First-principles data

SrMo2N2 (space group R-3m); linear response in PBEsol; electron-phonon coupling strength: 0.90
Zr6RuBi2 (space group P-62m); linear response in PBEsol; electron-phonon coupling strength: 0.85
B2 YRh; linear response in PBEsol; electron-phonon coupling strength: 0.12
Mg2IrH4 (space group C2/m); linear response in r2SCAN; electron-phonon coupling strength: 0.60
Li2PtGe (space group F-43m); linear response in PBEsol; electron-phonon coupling strength: 0.54
Mo2CH (space group I41/amd); linear response in PBEsol; electron-phonon coupling strength: 0.81
Li4Sr3Ge2Sb2 (space group Immm); linear response in PBEsol; electron-phonon coupling strength: 0.22
TiTc3 (space group P4/mmm); linear response in PBEsol; electron-phonon coupling strength: 0.84
Tl5Se3 (space group R-3m); linear response in PBEsol; electron-phonon coupling strength: 0.57
Nb2Se (space group P4/nmm); linear response in r2SCAN; electron-phonon coupling strength: 0.92
Cu2SeS (space group P-4m2); linear response in PBEsol; electron-phonon coupling strength: 0.61
La10Dy2Al3Sn (space group Pm); linear response in r2SCAN; electron-phonon coupling strength: 0.71
D022 TaGa3; linear response in PBEsol; electron-phonon coupling strength: 0.17
LaCuGeH (space group P-3m1); linear response in PBEsol; electron-phonon coupling strength: 0.40
Zr5Pb3S (space group P63/mcm); linear response in r2SCAN; electron-phonon coupling strength: 0.32
Tl3Sb (space group R-3c); linear response in PBEsol; electron-phonon coupling strength: 0.95
Tc2BeSi2 (space group I4/mmm); linear response in r2SCAN; electron-phonon coupling strength: 1.56
RaBa (space group Fd-3m); linear response in PBEsol; electron-phonon coupling strength: 0.28
Laves phase RbBi2; linear response in PBEsol; electron-phonon coupling strength: 0.91 [measured: electron–phonon coupling constant = 0.82 (single crystal, by McMillan's formula, McMillan formula from measured Tc and calorimetric Debye temperature)]
TaWSe2S2 (space group P-6m2); linear response in PBEsol; electron-phonon coupling strength: 0.94
CuZr2S4 (space group Fd-3m); linear response in r2SCAN; electron-phonon coupling strength: 0.50
NaLiAgSn (space group F-43m); linear response in PBEsol; electron-phonon coupling strength: 0.36
NiAs-type PtSb; linear response in PBEsol; electron-phonon coupling strength: 0.59
TiCu4Au (space group F-43m); linear response in PBEsol; electron-phonon coupling strength: 0.63
Sc3AlB (space group Pm-3m); linear response in PBEsol; electron-phonon coupling strength: 0.75
CuBe3 (space group P63/mmc); linear response in PBEsol; electron-phonon coupling strength: 0.43
RaPdHg (space group P-62m); linear response in PBEsol; electron-phonon coupling strength: 0.42
TaNb (space group Cmmm); linear response in PBEsol; electron-phonon coupling strength: 1.10 [measured: TaNb (alloy, Im-3m): electron–phonon coupling constant = 0.708 (by McMillan's formula)]
sudburyite (palladium antimonide) (space group P63/mmc); linear response in PBEsol; electron-phonon coupling strength: 0.51
ReGa4 (space group Im-3m); linear response in PBEsol; electron-phonon coupling strength: 0.70
LiZrIn2 (space group P4/mmm); linear response in PBEsol; electron-phonon coupling strength: 0.46
Ti2CN (space group R-3m); linear response in PBEsol; electron-phonon coupling strength: 0.43